- monoclinic lutetium disilicate [C2/m]: DD-r2SCANH with spin-orbit coupling calculated energy band gap 8.26 eV [experimental value: optical gap = 7.15 eV (10 K, exciton peak in synchrotron VUV luminescence excitation)]
- tetragonal titanium(IV) oxide [I4/mmm]: HSE06 hybrid DFT calculated energy band gap 4.37 eV [experimental value: TiO2 (phase not stated): band gap = 3.05 eV (above 800 K)]